Calculated properties

In experiments on unstrained AgAlSe2 (I-42d), the band gap is 2.55 eV. With HSE06, we obtain for chalcopyrite silver aluminium selenide (uniaxial strain ε = +2% along [100]) a theoretical E<sub>g</sub> (direct) of 2.308 eV.
Calculations on Ag1 Cl6 Na1 Sr2 (space group R3) with LDA yield a theoretical E<sub>g</sub> (direct) of 3.176 eV.
With GGA-PBEsol, we obtain for AgCs2GaF6 (space group P-3m1) a theoretical E<sub>g</sub> (direct) of 3.070 eV.
With r²SCAN, we obtain for Cd1 Pb1 Se2 (space group P-4m2) a theoretical E<sub>g</sub> (direct) of 1.302 eV.